According to r2SCAN, the uranium osmium carbide U<sub>2</sub>OsC<sub>2</sub> (I4/mmm) ((001) biaxial strain, ε = +3.6%) has a D(E) averaged from about 0.2 eV below to about 0.2 eV above E<sub>F</sub> of 1.053 states/eV per atom and a highest spin moment of any atom of 0.930 μ_B.
At the HSE06 level, W<sub>2</sub>N<sub>3</sub>Br<sub>3</sub> (Pm) (remark: doubtful: it includes the strain energy of another functional's geometry) shows an E<sub>f</sub> of -0.06 eV atom⁻¹.
At the r2SCAN level, the Pb-Cd-Bi compound Pb<sub>2</sub>CdBi<sub>2</sub> (I4/mmm) (remark: doubtful: it relaxed to a cell whose proportions differ from the given one's by over 8%) shows an E<sub>f</sub> of 0.18 eV atom⁻¹.
According to PBEsol, magnesium boron nitride (P4/mmm) (+1.5% uniaxial strain parallel to [001]) has an E<sub>strain</sub> of 1.787 meV atom⁻¹ and a uniaxial stress (tension positive) of 3.699 GPa.
According to r2SCAN, wolframite InTaO4 (P2/c) has a V/N of 12.2 Å³ per atom. In the lab, InTaO4 (P2/c) shows a volume of 11.98 Å³/atom (diffraction).
At the WC level, the niobium tin sulfide NbSn<sub>2</sub>S<sub>6</sub> (P-31m) shows a D(E) averaged from about 0.2 eV below to about 0.2 eV above E<sub>F</sub> of 0.253 states/eV per atom.
According to HSE12s, Ta3Zr2CN4 (P3m1) has a theoretical energy band gap of 0.00 eV.
At the rSCAN level, Cu<sub>2</sub>SiSe<sub>3</sub> (Cm) (Cm atomic arrangement with 50% mixed pairs) shows a reflectance R at λ = 589 nm of 30.43 %, an optical constant n at 589 nm of 3.180, an optical extinction coefficient at a wavelength of 589 nm of 0.900, an optical constant n at 193 nm of 2.180 and an optical extinction coefficient at a wavelength of 193 nm of 1.997.